Ti₅Fe₄Ga (space group #123) by r²SCAN+SOC => magnetic anisotropy constant 0.14 MJ/m³, magnetic anisotropy energy 0.031 meV per magnetic atom
Ca(H₂SO₄)₂(HSO₄)₂ (space group #2) by r²SCAN+rVV10 => rms displacement along one axis at 0 K (Ca) 0.054 Å, rms displacement along one axis at 0 K (H) 0.134 Å, rms displacement along one axis at 0 K (S) 0.053 Å, rms displacement along one axis at 0 K (O) 0.075 Å
alpha-Si₃N₄ (space group #159), Nb substituting for Si, Wyckoff 6c, x = 0.08, y = 0.51, z = 0, in the chemical potential limit that most favors the defect by r²SCAN with HSE06 band edges => formation energy with Fermi level in mid gap 2.81 eV
HfZrO₄ (space group #115), Hf interstitial by r²SCAN with HSE06 band edges (remark: further charges may be stable) => transition level below conduction band (+2/+1) 1.68 eV
Pt2AuB (space group R-3m) by r2SCAN meta-GGA => field gradient Vzz (Pt) -9.14 ×10²¹ V/m², field gradient's asymmetry (Pt) 0.00, field gradient Vzz (Au) -18.4 ×10²¹ V/m², field gradient's asymmetry (Au) 0.00, quadrupole coupling size (Au) 244 MHz, highest NQR line (Au) 122 MHz
Fe₂RhPt₂ (space group #12) by r2SCAN meta-GGA => field gradient Vzz (Pt) -4.85 ×10²¹ V/m², field gradient's asymmetry (Pt) 0.57
a-Hf₃₃.₃₃O₆₆.₆₇, Ca substituting for Hf by HSE06 hybrid DFT (remark: this method missed its lab check; a learned potential made the glass) => standard deviation over sites of the vertical level above valence band (charge -1 to -2) 0.20 eV
GdNiBi (space group #216) by r²SCAN+SOC => magnetic anisotropy constant -0.77 MJ/m³, magnetic anisotropy energy -0.33 meV per magnetic atom
Cs₂Au₂Hg (space group #15), Au-197 Mossbauer data by r2SCAN meta-GGA => quadrupole splitting (Au) -2.53 mm/s, field gradient Vzz (Au) -23.0 ×10²¹ V/m², field gradient's asymmetry (Au) 0.47
Gd₂W₄O₁₅ (space group #14), 300 K by r2SCAN meta-GGA => median free path (heat carriers) 26 nm, median lifetime (heat carriers) 11 ps
SrMg9Au2 (space group I41/amd) by r2SCAN meta-GGA => mean Bader charge (Mg) 0.86 e
Sr₃InTi₂O₉ (space group #164) by r2SCAN meta-GGA => Curie temperature 65 K, spin wave stiffness 297 meV Å², exchange stiffness 0.60 pJ/m
V6Cr5Ir (space group Immm), 193Ir Mössbauer spectrum by r2SCAN meta-GGA => quadrupole splitting (Ir) 0.41 mm/s, field gradient Vzz (Ir) 2.61 ×10²¹ V/m², field gradient's asymmetry (Ir) 0.21
Hf₂Pd₂Au₂InAl (space group #115) by r2SCAN meta-GGA => quadrupole coupling size (Au) 56.9 MHz, highest NQR line (Au) 29.6 MHz
BaCa(CO3)2 (space group P21/m), at 300 K by r2SCAN meta-GGA => four phonon percent of heat carrying phonons scattering 12, tunnelling percent of conductivity 22
VRh₃(111) grown on NbBO₄(110) by r²SCAN+rVV10 => interface dipole -1.35 eV
Bi₂O₂Se(112) on top of InGaO₃(0001) by r²SCAN+rVV10 with HSE06 band edges (remark: this method missed its lab check) => conduction offset (film less substrate) -0.49 eV
HfTe₅ (space group #63) by r²SCAN+SOC (remark: The undoped crystal's own electrons and holes change the coefficient by 10 μV/K or more up to 10¹⁹ per cm³ at 300 K, up to 10²⁰ at 600 K and up to 10²⁰ at 900 K, and the second set's often at heavier doping and lower temperature too. Those values, of which some even have their sign reversed, hang on the overlap, and on giving electrons and holes the same relaxation time. r2SCAN can close a real gap. HSE06 gives these bands a gap of 0.06 eV) => undoped conductivity over relaxation time (c, 900 K) 29 ×10¹⁸ per Ω m s
K₂TiO₃ (space group #63), Cl substituting for O, Wyckoff 4c, x = 0, y = 0.84, z = 0.25, in the chemical potential limit that most favors the defect by r²SCAN with HSE06 band edges => formation energy with Fermi level at valence band top (charge +1) -1.85 eV, formation energy with Fermi level at valence band top (charge 0) 1.96 eV
NaYb2OsO6 (space group Pmn21) by r2SCAN meta-GGA => field gradient Vzz (Os) -7.49 ×10²¹ V/m², field gradient's asymmetry (Os) 0.07
Ag₂CdSnSeS₃ (space group #8), Sb substituting for Sn by HSE06 hybrid DFT => transition level above valence band (+1/0) 0.93 eV, transition level below conduction band (+1/0) 0.20 eV
SiO₂ with a Ta₃Al overlayer by r2SCAN meta-GGA (remark: a learned potential made the glass) => unrelaxed work of separation 1.631 J/m²
Zr₆MnFe (space group #38) by r²SCAN+SOC => magnetic anisotropy constant 0.041 MJ/m³, magnetic anisotropy energy 0.021 meV per magnetic atom
Li₇NbO₆ (space group #146), W substituting for Nb, growth conditions giving the lowest defect formation energy by r²SCAN with HSE06 band edges (remark: The perfect crystal gains by a distortion that a defect or a carrier set off in another calculation, so it is probably unstable at 0 K, and these numbers are for the undistorted form) => formation energy with Fermi level at valence band top (charge +1) -3.23 eV, formation energy with Fermi level at valence band top (charge 0) 0.81 eV, formation energy with Fermi level at valence band top (charge -1) 5.68 eV
Pt₃GeBi₅ (space group #157) by r²SCAN+rVV10 => field gradient Vzz (Pt) 4.83 ×10²¹ V/m², field gradient's asymmetry (Pt) 0.68
Ti3P2S8 (space group P-3m1) by r2SCAN meta-GGA => spin wave stiffness 573 meV Å², exchange stiffness 1.6 pJ/m
Ba2Pt6BSb (space group R-3m) by r2SCAN meta-GGA => field gradient Vzz (Pt) -14.0 ×10²¹ V/m², field gradient's asymmetry (Pt) 0.24
Ba2ScGaS5 (space group Cmc21) by r²SCAN+rVV10 => rms displacement at 298 K (Ga, a) 0.090 Å, rms displacement at 298 K (Ga, b) 0.099 Å, rms displacement at 298 K (Ga, c) 0.104 Å, rms displacement at 298 K (S, a) 0.092 Å, rms displacement at 298 K (S, b) 0.101 Å, rms displacement at 298 K (S, c) 0.101 Å
Ca₂SnO₄ (space group #74), Ca interstitial, growth conditions giving the lowest defect formation energy by r²SCAN with HSE06 band edges (remark: further charges may be stable) => formation energy with Fermi level in mid gap -0.92 eV
BiMnO3 (space group C2/c) by PBE0 => net magnetic moment 0.80 μB/atom; vs lab value: saturation moment per atom 0.72 μB (monoclinic distorted perovskite, ceramic, 5 K, magnetometry)
CsK₂Au₃P₂ (space group #166), Au-197 Mossbauer data by r²SCAN+rVV10 => quadrupole splitting (Au) -5.66 mm/s, field gradient Vzz (Au) -53.3 ×10²¹ V/m², field gradient's asymmetry (Au) 0.05
1L-BiOI/Mg(10-10) by r²SCAN+rVV10 with HSE06 band edges (remark: this method failed a lab check: a barrier's change between two contacts, against spectra) => electron barrier -0.81 eV